Calculated properties

HSE06 hybrid DFT run on matlockite-type bismuth(III) oxyiodide finished: calculated least direct gap = 2.62 eV [expt.: smallest direct gap = 1.94 eV (298 K, optical absorption)]
HSE06 hybrid DFT run on orthorhombic BaMgN3Ta (space group #44) finished: calculated least direct gap = 2.40 eV
r2SCAN+U run on Ca2NiWO6 (space group P21/c) finished: largest atomic moment = 1.71 μB, magnetisation = 0.00 T, lead of parallel spins over the best other order = -10 meV per magnetic atom [expt.: ordered moment = 1.94 μB (for Ni, 10 K, neutron powder diffraction)]
HSE06 hybrid DFT run on K2Be3SiAs4 (space group Cm) finished: calculated band gap = 0.6 eV
r2SCAN+rVV10 run on KTl4CuS3 (space group Cm) finished: density = 6.51 g/cm³, energy above competing phases = 85 meV/atom, cohesive energy = 3.12 eV/atom
DFT (PBE) run on hexagonal Cl3RbTi (space group #187) finished: calculated band gap = 0.3 eV
r2SCAN meta-GGA run on orthorhombic Fe2GeN3 (space group #20) finished: volume = 11 Å³/atom
r2SCAN+rVV10 run on 1T-TaTe2 (space group P-3m1) finished: density = 8.83 g/cm³, energy above competing phases = 39 meV/atom, cohesive energy = 4.84 eV/atom, states at Fermi level = 0.59 per eV per atom [expt.: TaTe2 (C2/m): density = 9.4 g/cm³]
DFT (PBEsol) run on orthorhombic titanium monohydride (space group #66) finished: formation energy = -0.4 eV/atom
DFT (PBE) run on Zr2V3N3 (space group C2) finished: formation energy = -1.2 eV/atom
DFT (PBE) run on orthorhombic dicalcium plumbide (space group #62) finished: calculated band gap = 0.0 eV [expt.: band gap = 0.46 eV (temperature dependence of resistivity)]
r2SCAN meta-GGA run on Ta2Ni2Os (space group I4/mmm) finished: volume = 14 Å³/atom
HSE06 hybrid DFT run on trigonal As2Mg2Zn (space group #156) finished: formation energy = -0.6 eV/atom
r2SCAN meta-GGA run on hexagonal magnesium monosulfide (space group #194) finished: formation energy = -1.6 eV/atom [expt.: MgS (Fm-3m): formation enthalpy = -347 kJ/mol, or -1.8 eV/atom (298 K)]
r2SCAN meta-GGA run on orthorhombic CsF9Ti2 (space group #74) finished: density = 3.18 g/cm³, energy above competing phases = 43 meV/atom, cohesive energy = 5.09 eV/atom
r2SCAN meta-GGA run on cubic CoFe2Ni (space group #225) finished: magnetic moment = 2.2 μB/atom
r2SCAN+rVV10 run on cubic copper(I) tetracyanoborate (space group #215) finished: density = 1.91 g/cm³, energy above competing phases = 516 meV/atom, cohesive energy = 5.82 eV/atom [expt.: density = 1.94 g/cm³ (experimental density, not X-ray)]
r2SCAN+U run on orthorhombic CsF7KV (space group #59) (remark: the crystal is unstable) finished: energy to give off F2 = 1.77 eV per molecule
a learned potential, which relaxed it where DFT didn't run on W3Ni3B2P (space group P-62m) finished: volume, as a learned potential alone relaxes it = 10.91 Å³ per atom, formation energy, as a learned potential alone relaxes it = -0.301 eV per atom, energy above rivals, as a learned potential alone relaxes it = 108 meV per atom
derived from a Pourbaix diagram (r2SCAN+U, with tabulated energies of ions and oxides) run on ilmenite-type MnNiO3 finished: largest driving force per Mn atom to decompose in water at pH 14 from 0.6 to 1.5 V = 0.70 eV
DFT (PBE) run on orthorhombic NbRh (space group #51) finished: volume = 16 Å³/atom [expt.: volume = 15.25 Å³/atom (diffraction)]
r2SCAN+U run on tetragonal nickel(II) molybdate (space group #109) finished: largest atomic moment = 1.67 μB, magnetisation = 0.36 T, lead of parallel spins over the best other order = 1.3 meV per magnetic atom [expt.: NiMoO4 (C2/m): ordered moment = 1.62 μB (for Ni, 1.5 K, neutron powder diffraction)]
HSE06, on the structure from r2SCAN, of the electrons alone, at long wavelengths run on orthorhombic C2N4NaSc (space group #60) finished: refractive index in HSE06 = 1.926, birefringence in HSE06 = 0.571
r2SCAN meta-GGA run on lanthanum iron oxide perovskite (space group #62) finished: magnetic moment = 0.0 μB/atom [expt.: saturation moment per atom = 0.0088 μB (orthorhombic perovskite, single crystal, in a saturating field, weak ferromagnetic moment of canted antiferromagnet, bulk)]
r2SCAN meta-GGA run on tetragonal Na4Se4Si (space group #114) finished: density = 3.17 g/cm³, cohesive energy = 3.25 eV/atom
DD-r2SCANH with spin-orbit coupling run on monoclinic Br2NbS2 (space group #12) finished: excess of the least direct gap over the band gap by DD-r2SCANH = 0.01 eV
r2SCAN meta-GGA run on trigonal BaCaP2Sr (space group #156) finished: electronic permittivity by r2SCAN = 6.10
DFT (PBE) run on rhombohedral B10Ti3W2 (space group #166) finished: bulk modulus = 278 GPa
r2SCAN+rVV10 run on trigonal Ga2Ni5Te4 (space group #164) finished: density = 8.07 g/cm³, energy above competing phases = 74 meV/atom, cohesive energy = 3.93 eV/atom, states at Fermi level = 0.50 per eV per atom
r2SCAN+U+V (U and V by linear response) run on rhombohedral CrCuF6 (space group #148), element: Cu finished: largest moment of an atom by r2SCAN+U+V = 2.37 μB
PBEsol+DMFT at 600 K, paramagnetic run on tetragonal LaMnO4Sr (space group #107), double counting: following, kelvin: 600 finished: gap of the paramagnet by DMFT = 0.5 eV, paramagnet's largest lasting local moment along one axis by DMFT = 3.8 μB, largest instantaneous local moment along one axis by DMFT = 3.94 μB
r2SCAN meta-GGA run on orthorhombic anhydrous calcium sulfate (space group #63) finished: volume = 14 Å³/atom [expt.: volume = 12.72 Å³/atom (diffraction)]